PBEsol predicts that orthorhombic VTiGe4 (No. 22) (+3% uniaxial strain along [010]) has a volume of 15 Å³/atom.
rev-vdW-DF2 predicts that trigonal Sc2GeSb2Te7 (No. 164) has a volume of 31 Å³/atom.
PBE predicts that orthorhombic NbTaAsP (No. 44) (at 7.5 GPa) has a volume of 16 Å³/atom.
PBE+D3(BJ) predicts that monoclinic ZrBr4 (No. 13) has a volume of 32 Å³/atom.
PBE predicts that monoclinic VTa3O8 (No. 10) (-2% biaxial strain in the (001) plane) has a volume of 12 Å³/atom.
CHGNet 0.3.0 (machine-learned potential) gives Pt a volume of 16 Å³/atom. Experiment gives it a volume of 15.08 Å³/atom (diffraction).
PET-OMat-S (machine-learned potential) predicts that FeCo2Ni (P-6m2) has a volume of 11 Å³/atom.
MACE-MPA-0 (machine-learned potential) gives orthorhombic Nb2WCN2 (No. 71) a volume of 11 Å³/atom.
LDA predicts that trigonal VTiBa2S6 (No. 164) has a volume of 21 Å³/atom.
BLYP+D3 predicts that rhombohedral Zn3Cd2Mg2O7 (No. 160) (+2.4% biaxial strain in the (0001) plane) has a volume of 14 Å³/atom.
PET-OMat-S (machine-learned potential) predicts that orthorhombic InAlTi6C2 (No. 51) (-1.5% biaxial strain in the (100) plane) has a volume of 15 Å³/atom.
PET-OMat-S (machine-learned potential) predicts that hexagonal V2ScN2Cl (No. 187) has a volume of 13 Å³/atom.
rev-vdW-DF2 predicts that trigonal Al3B3N5As (No. 156) (remark: doubtful: the cells may differ in a second way, such as a distortion that only some of them made, so their differences needn't come from the stated change) has a volume of 10 Å³/atom.
PET-OMat-S+D3(BJ) (machine-learned potential) gives Ga4Se3S (P3m1) a volume of 24 Å³/atom.
r2SCAN predicts that rhombohedral GaSb (No. 166) (at 2 GPa) has a volume of 23 Å³/atom.
PBEsol predicts that monoclinic Ni2GeSi (No. 11) has a volume of 12 Å³/atom.
PBE+D3(BJ) gives trigonal SnTaS2Se2 (No. 156) a volume of 21 Å³/atom.
PET-OMAD-S (machine-learned potential) gives tetragonal AlSn3 (No. 123) a volume of 24 Å³/atom.
PBE predicts that trigonal GaCuSSe (No. 156) has a volume of 22 Å³/atom.
GFN1-xTB (tight binding) gives orthorhombic ReMo2WS8 (No. 44) (+1.6% biaxial strain in the (010) plane) (remark: doubtful: it relaxed to a cell whose proportions differ from the given one's by over 8%) a volume of 18 Å³/atom.
PBE gives monoclinic HgMg3S2Se2 (No. 8) a volume of 26 Å³/atom.
PBEsol gives rock-salt AgCl a volume of 20 Å³/atom. Experiment gives it a volume of 21.33 Å³/atom (diffraction).
MACE-MPA-0 (machine-learned potential) predicts that cubic Y4MgP4O (No. 215) has a volume of 22 Å³/atom.
r2SCAN gives monoclinic Ta2ZrC3 (No. 10) a volume of 12 Å³/atom.
GFN1-xTB (tight binding) predicts that orthorhombic SnGeSi (No. 25) (+0.75% uniaxial strain along [001]) has a volume of 26 Å³/atom.
PBE predicts that monoclinic NiRuGeSi (No. 4) (+1% uniaxial strain along [010]) has a volume of 13 Å³/atom.
PBE predicts that Cu2InScO4 (P-3m1) has a volume of 14 Å³/atom.
SevenNet-l3i5 (machine-learned potential) predicts that rhombohedral AlGaIn2Se6 (No. 146) (+1.5% uniaxial strain along [0001]) has a volume of 24 Å³/atom.
PBEsol gives orthorhombic SnSi5Ge6 (No. 25) (-1.5% uniaxial strain along [100]) a volume of 22 Å³/atom.
SevenNet-0 (machine-learned potential) predicts that NiO (F-43m) has a volume of 13 Å³/atom. Measurements on NiO (Fm-3m) find a volume of 9.08 Å³/atom (diffraction).
PBE predicts that Cs2TiF6 (P-3m1) has a volume of 20 Å³/atom. In the lab, Cs2TiF6 (P-3m1) shows a volume of 18.59 Å³/atom (295 K, diffraction).
PET-OMAD-S (machine-learned potential) predicts that orthorhombic CdMgF4 (No. 65) (-1.5% biaxial strain in the (010) plane) has a volume of 13 Å³/atom.